Calculated properties

r²SCAN-L predicts that VIr8 in I4/mmm, tetragonal (remark: doubtful: it includes the strain energy of another functional's geometry) has a ΔHf of -0.20 eV per atom.
r²SCAN predicts that the (010) surface of HfZr3S6 in C2/m (21.3 Å film) has an electronic density of states near the Fermi level (within about 0.2 eV) of 0.349 states/eV per atom.
MACE-MPA-0 (machine-learned potential) predicts that Ti2Pd3Ag in P4/mmm, tetragonal has a bulk elastic modulus of 123 GPa.
r²SCAN+SOC gives a neutral S monovacancy in Y8NSe3S3 in R-3m, rhombohedral (cell size N_atoms = 30) an electronic density of states near the Fermi level (within about 0.4 eV) of 0.403 states/eV per atom.
GGA-PBEsol gives a neutral Ti monovacancy (14-fold site) in Ti3Co in Cmcm, orthorhombic (supercell of 24 atoms, under cobalt-rich conditions) a defect formation energy of 2.36 eV.
BLYP predicts that Ti substituting for Ag in L12 Pt3Ag in Pm-3m, cubic (substituted fraction x = 1/8) has an electronic density of states near the Fermi level (within about 0.4 eV) of 0.856 states/eV per atom.
GGA-PBEsol predicts that CrCoPt2 in I4/mmm, tetragonal (remark: not the ground state) has an average volume per atom of 13.0 Å3/atom. In experiments on CrCoPt2 (P4/mmm), the volume is 13.66 Å³/atom (diffraction).
GGA-PBEsol gives the (100) surface of Ba2CuN2 in I4/mmm (6.0 Å film) an electronic density of states near the Fermi level (within about 0.2 eV) of 0.555 states/eV per atom.
SCAN predicts that MnCr2Se4 in Fd-3m, cubic has a largest local spin magnetic moment μ_spin of 4.349 Bohr magnetons.
DFT-LDA gives neutral Ag on the Y site in Mg3Y3AgCuZn in P-6, hexagonal (cell size N_atoms = 27) an electronic density of states near the Fermi level (within about 0.4 eV) of 0.777 states/eV per atom.
HISS predicts that ordered TiCuAl5.5Ga0.5 in C2/m, monoclinic (middle pair) has an electronic density of states near the Fermi level (within about 0.4 eV) of 0.230 states/eV per atom.
r²SCAN predicts that a neutral Si monovacancy in Ca3Fe3Si2SbO14 in P321, trigonal (cell size N_atoms = 46) (remark: not the ground state; doubtful) has a mean radial displacement of the defect's first coordination shell (positive outward) of 0.250 Å and a maximum displacement of a host atom from its unrelaxed position of 0.582 Å.
HSEsol predicts that As substituting for N (next to 1 Ta and 5 Zr) in Zr5TaN6 in Pm (1 in 12) has an electronic density of states near the Fermi level (within about 0.4 eV) of 0.265 states/eV per atom.
WC predicts that neutral H in an interstitial position in Sc4Pt3Ag in R-3m, rhombohedral (pure-element reservoirs, 32-atom supercell) (remark: doubtful: it includes the strain energy of another functional's geometry) has a defect formation energy of -0.28 eV.
HSE12 gives the (110) surface of Si4C3Ge in Pmc21 (8.6 Å film) (remark: doubtful: it includes the strain energy of another functional's geometry) a surface formation energy of 1.64 J/m².
EV93 predicts that a film, in (110) orientation, of Mn2Fe3Co2 (thickness t ≈ 11 Å (ordered-cell indices)) has an electronic density of states near the Fermi level (within about 0.2 eV) of 1.164 states/eV per atom, a spin polarization near EF of 5.65 % and a largest local spin magnetic moment μ_spin of 2.608 Bohr magnetons.
DFT-LDA predicts that tin carbide in C2/m, monoclinic has an electronic density of states near the Fermi level (within about 0.4 eV) of 0.273 states/eV per atom.
SOGGA gives a neutral In monovacancy in RhPd2In4 in I4/mmm, tetragonal (cell size N_atoms = 28) an electronic density of states near the Fermi level (within about 0.4 eV) of 0.477 states/eV per atom.
DFT-LDA predicts that a (001) slab of Mn4GeS8 in F-43m, cubic (film 4.6 angstroms in thickness) has a WF of 5.07 eV.
GGA-PBEsol gives TiIrAu in C2/m, monoclinic a ΔHf of -0.56 eV per atom.
r²SCAN predicts that Sb substituting for Sn in Ti2Sn in Cmcm (1 in 12) has an electronic density of states near the Fermi level (within about 0.4 eV) of 1.024 states/eV per atom.
optB88-vdW gives a (110) slab of BaCuMnSe3 in Cmcm, orthorhombic (film 11.4 angstroms in thickness) a magnetization M of 0.67 μ_B/atom.
HSE gives a neutral Pd vacancy (next to 1 Ge and 11 Pd) in Pd8Ge in I4/mmm (27-atom cell, Pd-rich) (remark: doubtful: it includes the strain energy of another functional's geometry) a defect formation energy of 1.27 eV.
r²SCAN gives a (010) slab of Rb2Pd3S4 in Fddd, orthorhombic (film 8.0 angstroms in thickness) an average nearest-neighbor distance ⟨dNN⟩ of 2.540 Å, a geometric slab thickness excluding atomic radii of 6.723 Å and a separation of the closest pair of atoms of 2.279 Å.